SnPtS2Se2 [#12] by optB88-vdW -> calculated band gap 0.00 eV
Nb2S2SeTe [#156], P3m1 order with 8% unlike pairs by optB86b-vdW -> calculated band gap 0.00 eV
PbSb2O6 [P-31m], at 1.5 GPa by PBEsol -> calculated band gap 1.90 eV; vs lab value: PbSb2O6 (P-31m): optical gap 3.54 eV (taking the edge as indirect, at an unstated temperature, by diffuse reflectance, on a powder)
ZrSnGe3SiN8 [Pm] by HSE06@PBE -> calculated band gap 2.58 eV
Cu2AuIn [#216] by PBE -> calculated band gap 0.00 eV
Ga7AlN8 [#156] by HSE06@PBE -> calculated band gap 3.38 eV
cubic strontium zirconate [#221] by B3LYP -> calculated band gap 5.20 eV
GaAl2NAs2 [P3m1] by PBE -> calculated band gap 0.00 eV